Task: estimate the BLYP result for the (001) surface of Ni3Al4 (C2/m) (13.6 Å film).
Answer: N(E) within ~0.2 eV of E<sub>F</sub> 0.516 states/eV per atom

Q: What does PBE give for the neutral silicon vacancy (VSi) in β-N<sub>4</sub>Si<sub>3</sub> (42-atom simulation cell, Si-rich chemical potentials) (remark: doubtful: it includes the strain energy of another functional's geometry)?
A: The energy of formation is 11.4 eV.

Task: estimate the rev-vdW-DF2 result for a two-dimensional crystal of rhombohedral GaInSSe (R3m) (number of layers: 1) (remark: doubtful: it includes the strain energy of another functional's geometry).
Answer: formation energy from the elements -0.5 eV per atom

Q: What does PBEsol give for Cd substituting for In (next to 3 As and 1 Sb) in In2AlSb2As (P3m1) (25% Cd) (remark: doubtful)?
A: The net spin magnetization integrated over the cell is 0.001 μB and the maximum atom-resolved spin moment is 0.000 μB.

Q: What does PBEsol give for a (10-10) film of TiReSi (about 8 Å thick (on the ordered crystal's own axes), with Co for the outermost Re)?
A: The mean NN distance is 2.403 Å, the geometric thickness (center to center of the outermost atoms) is 6.005 Å and the distance from a substituted site to the nearest host atom in the film is 2.295 Å.

Task: estimate the LDA result for the (010) face of orthorhombic Hg<sub>2</sub>S<sub>4</sub>SeZn<sub>3</sub> (Imm2) (t<sub>film</sub> = 7.9 Å).
Answer: ionisation energy 5.4 eV

Q: What does rigid-ion Morse (force field) give for Ba2TiSnO6 (P4/mmm)?
A: The volume per atom is 13 Å3/atom.

Q: What does PBEsol give for monoclinic ordered Sb<sub>2</sub>Se<sub>1.5</sub>Te<sub>1.5</sub> (C2/m)?
A: The shortest interatomic contact is 2.792 Å.

Q: What does PBE give for the (100) surface of TiBrCl (P4/nmm) (4.6 Å film)?
A: The magnetization M is 0.7 μB/atom.

Task: estimate the r2SCAN result for the (010) face of orthorhombic ordered Hf<sub>0.5</sub>Ti<sub>0.5</sub>S<sub>2</sub> (Cmmm) (t<sub>film</sub> = 12.6 Å).
Answer: electron affinity χ 6.3 eV

Task: estimate the PBEsol result for a (100)-oriented film of Al<sub>3</sub>AsP<sub>2</sub> (roughly 8 Å in thickness, a {110} face of the cubic parent, outermost arsenic substituted with antimony).
Answer: ionisation energy 5.5 eV

Task: estimate the MACE-MPA-0 (machine-learned potential) result for hexagonal Ga<sub>3</sub>In<sub>2</sub>Sc<sub>3</sub> (P-6m2).
Answer: K<sub>0</sub> 58 GPa

Task: estimate the PET-MAD-S 1.6 (machine-learned potential) result for a gallium dopant on a silicon site (GaSi) (next to 2 As and 2 P) in monoclinic As<sub>3</sub>Be<sub>2</sub>PSi<sub>2</sub> (Pm) (substituted fraction x = 1/8).
Answer: substitutional energy -0.5 eV

Task: estimate the LDA result for monoclinic Co<sub>8</sub>Nb<sub>3</sub> (C2/m).
Answer: N(E) within ~0.4 eV of E<sub>F</sub> 1.307 states/eV per atom, spin polarization around the Fermi energy -28.87 % and maximum atom-resolved spin moment 0.769 μB

Q: What does r2SCAN give for the (100) face of tetragonal InN<sub>4</sub>Sc<sub>2</sub>Y (I4/mmm) (t<sub>film</sub> = 7.0 Å)?
A: The ionisation energy is 3.8 eV.

Task: estimate the LDA result for a two-dimensional crystal of monoclinic SeTeW (Pm) (thickness of 2 layers).
Answer: electron affinity χ 4.0 eV

Task: estimate the r2SCAN result for orthorhombic ordered In<sub>0.6</sub>Ga<sub>0.4</sub>P (Imm2).
Answer: calculated band gap E<sub>g</sub> 1.1 eV

Task: estimate the PBE result for the (11-20) face of hexagonal MoOs (P-6m2) (t<sub>film</sub> = 5.5 Å) (remark: doubtful: it includes the strain energy of another functional's geometry).
Answer: surface energy γ 3.1 J m⁻²

Q: What does PBE give for the (100) face of α-cristobalite O<sub>2</sub>Si (t<sub>film</sub> = 7.6 Å)?
A: The ionisation energy is 8.0 eV.
In experiments on O2Si (amorphous), the ionisation energy is 9.4 eV.

Q: What does PBE give for orthorhombic BaO<sub>6</sub>SrTi<sub>2</sub> (Amm2)?
A: The formation energy from the elements is -3.1 eV per atom.

Q: What does PET-OMat-S (machine-learned potential) give for a two-dimensional crystal of MoReS<sub>6</sub>W (remark: doubtful: the cell and its end members may not have kept one structure)?
A: The ΔE<sub>mix</sub> vs. isostructural 2D WMo<sub>2</sub>S<sub>6</sub> and 2D WRe<sub>2</sub>S<sub>6</sub> is -32.12 meV per atom.

Task: estimate the r2SCAN result for the (110) face of tetragonal Mo<sub>3</sub>Nb<sub>2</sub> (I4/mmm) (t<sub>film</sub> = 4.5 Å).
Answer: N(E) within ~0.2 eV of E<sub>F</sub> 1.142 states/eV per atom

Task: estimate the vdW-DF-C09 result for PbSiSn2 (Cm).
Answer: formation energy from the elements 0.2 eV per atom

Task: estimate the rVV10 result for a sheet of GeSb2S2Te2 (R3m) (2 layers).
Answer: cleavage energy E<sub>cl</sub> 0.4 J m⁻²

Task: estimate the PBE result for the (010) surface of MoSi2C3 (Imm2) (4.8 Å film).
Answer: N(E) within ~0.2 eV of E<sub>F</sub> 0.153 states/eV per atom

Q: What does PBEsol give for As substituting for Si (site 7 of 8) in HfTi3Si4 (Pm) (6.25% As)?
A: The a-axis lattice constant is 6.555 Å, the b-axis length is 3.668 Å, the lattice parameter c is 10.07 Å, the mean distance between the dopant and its 9 nearest neighbours is 2.607 Å and the atomic volume change ΔΩ/Ω<sub>0</sub> is 0.352 %.

Task: estimate the PBE result for KNO<sub>3</sub>-III.
Answer: volume per atom 17 Å3/atom
Experiment gives it a volume of 15.53 Å³/atom (298 K, diffraction).

Q: What does TPSS give for monoclinic GeHf<sub>3</sub>O<sub>8</sub> (C2/m)?
A: The calculated band gap E<sub>g</sub> is 2.4 eV.

Task: estimate the PBEsol result for rhombohedral ordered In<sub>0.4</sub>Al<sub>0.6</sub>As (R3m).
Answer: a-axis lattice constant 4.131 Å, lattice parameter c 50.63 Å, ρ 4.563 g/cc, mean NN distance 2.489 Å and shortest interatomic contact 2.446 Å

Q: What does LDA give for the (001) surface of PdAu2 (I4/mmm) (5.9 Å film)?
A: The work function is 5.6 eV.

Q: What does r²SCAN+D3(BJ) give for a silicon dopant on an arsenic site (SiAs) (site 5 of 6) in monoclinic As<sub>6</sub>B<sub>5</sub>Ga (Cm) (substituted fraction x = 1/18)?
A: The substitutional energy is 0.3 eV.

Q: What does PBE give for the (11-20) surface of ZnSiN2 (R3m) (7.6 Å film)?
A: The surface energy γ is 1.0 J m⁻².